DFT results

ZrTiSiGe (space group Pmmm), 1 + 1 superlattice by PBEsol -> mean separation ⟨d⟩ between silicon and its 12 closest neighbors 2.873 Å
B2 Cr1 V1 (space group C2/m), (2,2) superlattice by PET-OMat-S (machine-learned potential) -> volume 8.7 Å^3/atom
alpha-cristobalite GeO$_{2}$ (space group P4$_{1}$2$_{1}$2) by HSE06 -> theoretical energy gap 5.55 eV; vs experiment: GeO2 (rutile, P42/mnm): band gap = 4.68 eV (10 K, optical absorption)
Ga2 Ni1 Ru1 Sc2 (space group Pmma), (2,2) superlattice by HSE06 -> volume 15.8 Å^3/atom
Zr2PtCo3Ge4 (space group P-4m2) by HSE06 -> mean density of states in a window of roughly ±0.4 eV centred on E$_{F}$ 0.314 states/eV per atom
Cd1 Hg1 Mg4 S2 Se1 Te3 (space group Cm), (2,2) superlattice by PBEsol -> orientationally averaged effective hole mass (harmonic average) 0.241 m_0
Cu1 Fe1 Ni1 Pt1 (space group I$\bar{4}$m2) by PBEsol -> total magnetic moment per atom 0.97 μ_B/atom
As2 Nb1 (space group C2/m) by PBEsol -> volume 17.7 Å^3/atom; vs experiment: volume = 18.01 Å³/atom (295 K, diffraction)